Pd (Fm-3m), at 20 GPa; DFT-PBE; volume 14.0 Å³/atom [experimental value: Pd (Fm-3m) at ambient pressure: volume 14.71 Å³/atom (diffraction)]
tetragonal La$_{2}$Mn$_{2}$O$_{3}$Se$_{2}$ (I4/mmm), non-spin-polarized; DFT-PBE; volume 15.9 Å³/atom
In$_{6}$Se$_{5}$S, nanosheet; DFT-r2SCAN (remark: doubtful); hole mass (harmonic mean over directions) 7.916 m_e
rhombohedral CrPC (R$\bar{3}$m), pressurized to 1 GPa; rev-vdW-DF2; density of states within about 0.2 eV of the Fermi level 0.667 states/eV per atom
monoclinic Fe$_{5}$Pt$_{3}$Ni$_{4}$ (Pm); DFT-PBEsol; lattice constant a 5.148 Å; lattice constant b 3.630 Å; lattice constant c 8.144 Å; density 12.59 g/cm³; mean distance to the nearest neighbour 2.534 Å; β of the conventional cell 107.7 °
MnCoPtNi (Pmmm); DFT (LDA); density of states within about 0.2 eV of the Fermi level 1.402 states/eV per atom; mean Fermi velocity 2.255 10⁵ m/s; spin polarisation near the Fermi level 13.31 %; largest spin moment on one atom 2.854 μB
hexagonal ZrN (P6$_{3}$/mmc), -0.5% uniaxial strain parallel to [0001]; DFT-PBEsol; volume 11.7 Å³/atom [experimental value: unstrained ZrN (Fm-3m): volume 11.99 Å³/atom (diffraction)]
tetragonal InGa$_{2}$PBi$_{2}$ (I$\bar{4}$m2), lattice parameters set to InGa$_{2}$PSb$_{2}$ values; DFT-PBEsol; density of states within about 0.2 eV of the Fermi level 0.136 states/eV per atom
orthorhombic TiTaSi$_{4}$ (F222); DFT-PBE; formation energy -0.52 eV/atom
monoclinic Ga$_{2}$PAs (C2/m); DFT-PBEsol; lattice constant a 13.19 Å; lattice constant b 3.914 Å; lattice constant c 6.786 Å; density 4.721 g/cm³; mean distance to the nearest neighbour 2.354 Å; β of the conventional cell 99.85 °
orthorhombic MnS (Cmc2$_{1}$), +1% uniaxial strain parallel to [001]; SevenNet-0 (machine-learned potential) (remark: doubtful); volume 22.6 Å³/atom [experimental value: unstrained MnS (F-43m): volume 21.95 Å³/atom (diffraction)]
hexagonal Ti$_{3}$Pb (P6$_{3}$/mmc), lattice parameters set to Ti$_{3}$Al values; DFT-PBEsol; density of states within about 0.2 eV of the Fermi level 0.977 states/eV per atom
cubic Cs$_{2}$AuInBr$_{6}$ (Fm$\bar{3}$m), lattice parameters set to Cs$_{2}$AgInBr$_{6}$ values; DFT-PBE (remark: without LO-TO splitting); highest zone-center phonon 137 cm-1
HgZnSe2 (P-3m1); PBEsol+D3(BJ); hole mass (harmonic mean over directions) 0.185 m_e
orthorhombic TiHf$_{2}$O$_{6}$ (C222), shear strain of +1.2% between the [100] and [010] directions; HSEsol; calculated smallest direct gap 6.122 eV
trigonal Cu$_{2}$InAlO$_{4}$ (P$\bar{3}$m1); DFT-PBE; formation energy -1.51 eV/atom
YSc2InN4 (I-4m2); DFT-PBEsol; electron effective mass 0.28 m_e
rhombohedral ZrTi$_{4}$N$_{5}$ (R$\bar{3}$m); AM05 (remark: doubtful: it includes the strain energy of another functional's geometry); formation energy -2.06 eV/atom
orthorhombic WMo$_{3}$S$_{8}$ (Imm2), -1% equibiaxial strain in (010); PBE+D3(BJ); calculated band gap 0.82 eV
orthorhombic PtNiSi$_{2}$ (Pmn2$_{1}$); DFT-PBE; lattice constant a 3.505 Å; lattice constant b 5.410 Å; lattice constant c 5.857 Å; density 9.268 g/cm³; mean distance to the nearest neighbour 2.367 Å; shortest distance from Ni to its first shell of neighbours 2.371 Å
cubic Ta$_{3}$Ag (Pm$\bar{3}$m); DFT-PBE (remark: without LO-TO splitting); highest zone-center phonon 186 cm-1
Hf3ZrO8 (P-4m2); DFT (LDA); volume 10.6 Å³/atom
zinc-blende BP (F-43m); PBE0; calculated band gap 2.64 eV [experimental value: band gap 2.0 eV (adamantine, 300 K)]
wurtzite CdSe (P6$_{3}$mc); GW (G0W0 from LDA); calculated band gap 1.05 eV [experimental value: band gap 1.7 eV (bulk)]